Computed values

In the lab, unstrained HfO2 (monoclinic, P21/c) shows a smallest direct gap of 5.61 eV (powder, 300 K, diffuse reflectance). SCAN+rVV10 predicts that t-HfO2 (+2.4% biaxial strain parallel to (100)) has a calculated E_g (direct) of 5.227 eV.
r2SCAN+rVV10 gives tetragonal Al5P3As2 (I-4m2, No. 119) a calculated E_g (direct) of 1.918 eV.
HSE06 gives cubic Li4Cl3Br (Pm-3m, No. 221) (+2.4% equibiaxial strain in (001), other strain components zero) a calculated E_g (direct) of 7.013 eV, an energy difference ΔE with respect to the unstrained lattice of 4.241 meV/atom and a mean in-plane normal stress in the tension-positive convention of 1.487 GPa.
HSE06 gives trigonal CsKNaSb (P-3m1, No. 164) (-1.5% strain applied along the [11-20] axis) a calculated E_g (direct) of 0.950 eV, an energy difference ΔE with respect to the unstrained lattice of 0.717 meV/atom and a uniaxial stress (tension positive) of -0.369 GPa.
HSE06 predicts that orthorhombic In4AlPAs4 (Imm2, No. 44) (at 3 gigapascals) has a calculated E_g (direct) of 1.210 eV.
HSE06 gives trigonal In2GaN3 (P-3m1, No. 164) (-0.75% strain applied along the [0001] axis) a calculated E_g (direct) of 1.755 eV.
HSE12 gives trigonal Pb5HgS6 (P-3m1, No. 164) a calculated E_g (direct) of 1.142 eV.
revTPSS predicts that tetragonal MgHfN2 (I41/amd, No. 141) (uniaxially strained by +3.6% along [100], zero transverse strain) has a calculated E_g (direct) of 0.722 eV.
HSE06 predicts that rhombohedral Zn4STe3 (R3m, No. 160) has a calculated E_g (direct) of 1.431 eV.
revM11 gives trigonal B2NP (P3m1, No. 156) (at 8 gigapascals) a calculated E_g (direct) of 6.720 eV.
Experimentally, unstrained ZnSnAs2 (I-42d) has a band gap of 0.7 eV. HSE06 predicts that chalcopyrite ZnSnAs2 (+1% equibiaxial strain in (001), other strain components zero) has a calculated E_g (direct) of 0.529 eV, an energy difference ΔE with respect to the unstrained lattice of 2.120 meV/atom and a mean in-plane normal stress in the tension-positive convention of 1.305 GPa.
HSE06 gives tetragonal Ag2CaSnS4 (I-42m, No. 121) a calculated E_g (direct) of 2.148 eV.
HSE06 gives tetragonal K2TaSCl5 (I4mm, No. 107) a calculated E_g (direct) of 3.308 eV.
HSE06 predicts that orthorhombic CdHg2ZnTeS3 (Amm2, No. 38) has a calculated E_g (direct) of 0.905 eV.
r2SCAN0 predicts that rhombohedral CdInSbS (R3m, No. 160) has a calculated E_g (direct) of 1.191 eV.
HSE06 gives SiSSe (Cc) a calculated E_g (direct) of 3.898 eV.